Q: What does PBE give for Cd2SSe [R-3m]?
A: The lattice constant a is 3.973 Å, the lattice constant c is 19.51 Å, the density is 6.275 g/cm³, the mean distance to the nearest neighbour is 2.794 Å and the shortest distance between two atoms is 2.776 Å.

Q: What does PBEsol give for AlGaLi2O4 [C2/m]?
A: The lattice constant a is 9.685 Å, the lattice constant b is 2.858 Å and the lattice constant c is 4.965 Å.

Task: estimate the rev-vdW-DF2 result for hexagonal GeSb4Te7.
Answer: lattice constant a 4.308 Å and lattice constant c 23.49 Å
In the lab, GeSb4Te7 (P-3m1) shows a = 4.24, c = 23.8 Å (hexagonal layered 12-layer stack, powder X-ray diffraction).

Q: What does PBEsol give for a Zn substitutional on Ga (site 1 of 2) in As3Ga2In [P21] (1 out of 8)?
A: The lattice constant a is 4.065 Å, the lattice constant b is 6.755 Å, the lattice constant c is 10.87 Å, the mean distance from the doped site to its 4 nearest neighbours is 2.433 Å and the change in volume per atom is -0.889 %.

Task: estimate the PBE+D3(BJ) result for In2SSe [P-6m2].
Answer: lattice constant a 3.949 Å and lattice constant c 16.29 Å

Q: What does PBEsol give for rock-salt HfC [Fm-3m]?
A: The lattice constant a is 4.605 Å, the density is 12.96 g/cm³, the mean distance to the nearest neighbour is 2.302 Å and the shortest distance between two atoms is 2.302 Å.
In the lab, it shows a = 4.637 Å and a density of 12.6 g/cm³ (NaCl type).

Q: What does PBEsol give for GeSi [Cm]?
A: The lattice constant a is 6.809 Å, the lattice constant b is 3.934 Å and the lattice constant c is 16.17 Å.

Task: estimate the PBEsol result for ScAlO3 [R3c].
Answer: lattice constant a 5.066 Å, lattice constant c 13.16 Å, density 4.085 g/cm³, mean distance to the nearest neighbour 1.913 Å and mean distance from Al to its 6 nearest neighbours 1.924 Å
When ScAlO3 (perovskite, Pnma) is measured, the density is 4.28 g/cm³.

Q: What does PBE give for a F substitutional on O (next to 1 Cd, 1 Ga and 2 In) in CdGaInO4 [Imma] (1 out of 16)?
A: The lattice constant a is 6.247 Å, the lattice constant b is 6.573 Å, the lattice constant c is 9.165 Å, the mean distance from the doped site to its 4 nearest neighbours is 2.343 Å and the change in volume per atom is 1.850 %.

Q: What does PBE give for ZnPb [Pm-3m]?
A: The lattice constant a is 3.660 Å, the density is 9.231 g/cm³, the mean distance to the nearest neighbour is 3.170 Å and the shortest distance between two atoms is 3.170 Å.

Task: estimate the PBEsol result for Al3As2Sb [P3m1].
Answer: lattice constant a 4.133 Å and lattice constant c 10.13 Å

Task: estimate the r2SCAN result for a Zn substitutional on In (next to 1 As and 3 P) in AsIn2P [P3m1] (1 out of 18).
Answer: lattice constant a 4.207 Å, lattice constant c 6.963 Å, mean distance from the doped site to its 4 nearest neighbours 2.442 Å and change in volume per atom -1.468 %

Q: What does PBE give for As2Ni2Sr [I4/mmm]?
A: The lattice constant a is 4.155 Å, the lattice constant c is 10.64 Å, the density is 6.416 g/cm³, the mean distance to the nearest neighbour is 2.561 Å and the shortest distance between two atoms is 2.375 Å.
As measured, it has a = 4.137, c = 10.188 Å (ThCr2Si2-type tetragonal, single crystal, 124 K, single-crystal x-ray diffraction).

Task: estimate the PBE result for beta-NaS [P63/mmc].
Answer: lattice constant a 4.507 Å, lattice constant c 10.28 Å, density 2.022 g/cm³, mean distance to the nearest neighbour 2.538 Å and shortest distance between two atoms 2.169 Å
Experiment gives it a = 4.494, c = 10.228 Å (X-ray rotation and powder photographs) and a density of 2.05 g/cm³ (β, Li2O2 type).

Q: What does PBEsol give for B substituting for C in zinc-blende SnC [F-43m] (1 in 16)?
A: The lattice constant a is 5.046 Å, the mean distance from the doped site to its 4 nearest neighbours is 2.204 Å and the change in volume per atom is 0.883 %.

Task: estimate the PBE result for an Al substitutional on Si (next to 2 Mo, 5 Si and 3 W) in Mo2Si6W [C222] (Al doping level: 16.7%).
Answer: lattice constant a 4.684 Å, lattice constant b 8.094 Å, lattice constant c 6.567 Å, mean distance from the doped site to its 10 nearest neighbours 2.659 Å and change in volume per atom 1.948 %

Q: What does PBE give for Ge3Si5 [Cm]?
A: The lattice constant a is 13.07 Å, the lattice constant b is 3.946 Å, the lattice constant c is 6.829 Å and the β of the conventional cell is 100.0 °.

Q: What does PBE give for As3In5P2 [Imm2]?
A: The lattice constant a is 4.311 Å, the lattice constant b is 21.56 Å and the lattice constant c is 6.088 Å.

Q: What does PBE+D3(BJ) give for a Li substitutional on Pt in PtTe [R-3m] (1 out of 14)?
A: The lattice constant a is 3.982 Å, the lattice constant c is 19.46 Å, the mean distance from the doped site to its 6 nearest neighbours is 2.670 Å and the change in volume per atom is -0.268 %.

Task: estimate the PBE result for a Bi substitutional on Sb (site 1 of 2) in As2Ga3Sb [P3m1] (1 out of 6).
Answer: lattice constant a 4.196 Å, lattice constant c 20.58 Å, mean distance from the doped site to its 4 nearest neighbours 2.707 Å and change in volume per atom 0.669 %

Q: What does PBE+D3(BJ) give for In4SSe3 [P3m1]?
A: The lattice constant a is 3.997 Å and the lattice constant c is 16.48 Å.

Q: What does PBE give for S substituting for O (site 7 of 8) in Ta3NbO10 [Cm] (1 in 20)?
A: The lattice constant a is 7.901 Å, the lattice constant b is 7.817 Å, the lattice constant c is 6.919 Å, the mean distance from the doped site to its 3 nearest neighbours is 2.431 Å and the change in volume per atom is 3.204 %.

Task: estimate the r2SCAN result for a B substitutional on C in CSi7 [P-1] (1 out of 4).
Answer: lattice constant a 3.629 Å, lattice constant b 6.391 Å, lattice constant c 12.24 Å, mean distance from the doped site to its 4 nearest neighbours 2.082 Å and change in volume per atom 0.650 %

Task: estimate the PBE+D3(BJ) result for AsClTa [R3m].
Answer: lattice constant a 3.104 Å, lattice constant c 20.82 Å, density 8.357 g/cm³, mean distance to the nearest neighbour 2.581 Å and mean spacing of the layers 6.940 Å